Crystal	Symmetry	System	Theory	Remark	Result	experimental value
bixbyite Y2O3	-	Pb replacing Y (Pb_Y) (site 1 of 2), 1/16 substitution	HSE06 hybrid DFT	-	substitution energy 7.99 eV	-
Ir2Co3	I4/mmm	(110) surface, 7.5 Å film	DFT-LDA	-	vacuum work function 5.01 eV	-
GaInNSb	#31	-	MACE-MPA-0 (machine-learned potential)	-	compression modulus 56 GPa	-
MoN	P63/mmc	-	MS-B86bl	-	DOS within ~0.4 eV of EF 0.388 states/eV per atom	-
Cu5Ag2	#166	(10-11) surface plane, film thickness 11.5 Å	vdW-DF2	-	vacuum work function 4.86 eV	-
AlGa2As3	#4	neutral Ga-on-Al antisite (Ga_Al), relative to the pure elements, supercell of 72 atoms	PET-OMAD-S (machine-learned potential)	-	ΔEf 0.22 eV	-
Nb6MnRh	Pm-3	neutral Rh-on-Nb antisite, 32-atom cell, from the pure elements	DFT (PBEsol)	doubtful	ΔEf -0.42 eV	-
MoTaS2Se2	-	N replacing S (N_S) (next to 2 Mo and 1 Ta) in a sheet, 1/12 substitution	r²SCAN+SOC	doubtful: it includes the strain energy of another functional's geometry	substitution energy 1.75 eV	-
Nb2PtSe6	#12	neutral Se-site vacancy (V_Se) (site 3 of 3), relative to the pure elements, supercell of 27 atoms	r2SCAN meta-GGA	doubtful: it includes the strain energy of another functional's geometry	ΔEf 1.74 eV	-
GaInAsSb	#8	-	DFT (PBEsol)	-	V/N 28.4 A^3/atom	-
Pb2HgSr4	#166	(0001) surface plane, film thickness 9.2 Å	DFT (PBEsol)	-	EA 2.38 eV	-
Ru5Mo	#187	Ni replacing Ru (Ni_Ru) (site 4 of 6), x_Ni = 10%	BEEF-vdW	-	DOS within ~0.4 eV of EF 1.034 states/eV per atom	-
Ag4Sr2TeS3	#38	-	DFT (PBEsol)	doubtful: it relaxed to a cell whose proportions differ from the given one's by over 8%	calculated E_gap 0.46 eV	-
L12 Pd3Ti	#221	-	TM	-	DOS within ~0.4 eV of EF 0.826 states/eV per atom	-
Si4C3Ge	#26	neutral Si-site vacancy (V_Si) (next to 3 C), relative to the pure elements, supercell of 32 atoms	DFT (PBEsol)	-	ΔEf 3.31 eV	-
ZnCd4S4Te	#44	(1 0 0) surface plane, film thickness 8.3 Å	TM	-	EA 4.05 eV	-
Ru3Sc3BP2	#189	(10-10) surface plane, film thickness 16.9 Å	DFT (PBEsol)	-	vacuum work function 3.71 eV	-
In5P2As3	#5	-	HLE16	-	calculated lowest direct band-gap energy E_dir 0.472 eV	In5P2As3 (alloy, F-43m): band gap = 0.79 eV (film, 77 K, photoluminescence)
Ta4HfSi3	#140	(1 0 1) surface plane, film thickness 6.8 Å	HISS	-	vacuum work function 3.98 eV	-
Pb3MgS2Se2	#25	neutral S-site vacancy (V_S) (next to 6 Pb), relative to the pure elements, supercell of 32 atoms	DFT-LDA	doubtful: it includes the strain energy of another functional's geometry	ΔEf 2.49 eV	-
PdIrSi2	#11	(0 1 0) surface plane, film thickness 8.8 Å	DFT-LDA	doubtful: it includes the strain energy of another functional's geometry	surface formation energy 2.16 J/m2	-
Ca3BSbO3	P63/mmc	Ge substituting for B, 1 in 6	r2SCAN meta-GGA	-	calculated max. energy gap near EF 1.880 eV; calculated gap between the highest occupied and lowest unoccupied levels 0.403 eV	-
Ti6C3O2	#12	-	HSE06 hybrid DFT	doubtful: it includes the strain energy of another functional's geometry	ΔHf -1.66 eV atom⁻¹	-
ZrCuCsSe3	#63	-	r2SCAN meta-GGA	-	cell length a 3.929 angstrom; unit-cell edge length b 16.11 angstrom; unit cell dimension c 10.26 angstrom	a = 3.903, b = 15.841, c = 10.215 Å (153 K, diffraction, on the paper's own axes)